DFT results

Sn6AgCo [R-3] by hybrid DFT (HSE06) => volume 24 Å³ per atom
BiNbO4 [I41/a] by DFT (r2SCAN) => volume 13 Å³ per atom; vs measured: BiNbO4 (P-1): volume = 13.55 Å³/atom (diffraction)